Simulation summary

Rb2CuRhF6 in Fm-3m by r2SCAN → V/N 14.4 Å³ per atom
Ti in R-3m by PBEsol → V/N 16.7 Å³ per atom; vs experimental value: Ti (P63/mmc): volume = 17.66 Å³/atom (diffraction)
TaCo3Si5 in Imm2 by PBEsol → V/N 13.4 Å³ per atom
Sn3SeTe2 in C2/c, -1.6% biaxial strain in the (001) plane by PET-OMAD-S (machine-learned potential) → V/N 29.1 Å³ per atom
C9H8ClNO3 in P-1, at a pressure of 1.5 GPa by PET-MAD-S 1.6+D3(BJ) (machine-learned potential) → V/N 9.5 Å³ per atom; vs experimental value: C9H8ClNO3 (P-1) at ambient pressure: volume = 10.76 Å³/atom (120 K, diffraction)
MgPdAu6 in I4/mmm, -0.8% (001) biaxial strain by PET-OMat-S (machine-learned potential) → V/N 17.4 Å³ per atom
C20H14F4O4 in P-1 by CHGNet 0.3.0+D3(BJ) (machine-learned potential) (remark: doubtful: it relaxed to a cell whose proportions differ from the given one's by over 8%) → V/N 10.0 Å³ per atom; vs experimental value: volume = 10.13 Å³/atom (203 K, diffraction)
BiPTe3 in R3m by r²SCAN+D3(BJ) → V/N 30.0 Å³ per atom
YRuIr in Imma by r2SCAN → V/N 17.8 Å³ per atom
Ba4Hf3S10 in I4/mmm by PBEsol → V/N 25.1 Å³ per atom
Nb11Ru in Immm by GFN1-xTB (tight binding) → V/N 18.4 Å³ per atom
ReIr3 in P63/mmc by PBEsol → V/N 14.1 Å³ per atom
MnNiGe in P63/mmc by PBEsol → V/N 12.0 Å³ per atom
Sc2AuTl in P4/mmm by optB88-vdW → V/N 21.4 Å³ per atom
V2NbGa2 in P4/mbm by PBEsol → V/N 14.6 Å³ per atom
LiNbO3-type MgTiO3 in R3c, -2% biaxial strain in the (0001) plane by rigid-ion Morse (force field) → V/N 10.0 Å³ per atom; vs experimental value: unstrained MgTiO3 (R-3): volume = 10.25 Å³/atom (diffraction)
CoFe4Ni3 in C2 by r2SCAN → V/N 11.3 Å³ per atom
VIr3 in I4/mmm by r²SCAN+rVV10 → V/N 13.7 Å³ per atom; vs experimental value: VIr3 (Pm-3m): volume = 13.83 Å³/atom (diffraction)
Ge7C in Pmm2 by PBEsol → V/N 19.6 Å³ per atom
TiNbMn4 in P-3m1 by HSE06 → V/N 12.4 Å³ per atom
Pd2BiTe in P-6m2, +1.2% uniaxial strain along [1-100] by PBEsol → V/N 21.6 Å³ per atom
defect chalcopyrite MnGa2Se4, under uniaxial strain of +0.5% in the [001] direction by HSE06 → V/N 25.6 Å³ per atom; vs experimental value: unstrained MnGa2Se4 (I-4): volume = 24.76 Å³/atom (diffraction)
LaCuAg3Si2 in Amm2 by SevenNet-l3i5 (machine-learned potential) → V/N 18.6 Å³ per atom
GeO2 in C2/m, under uniaxial strain of -0.5% in the [001] direction by PBEsol → V/N 21.4 Å³ per atom; vs experimental value: unstrained GeO2 (P42/mnm): volume = 9.23 Å³/atom (diffraction)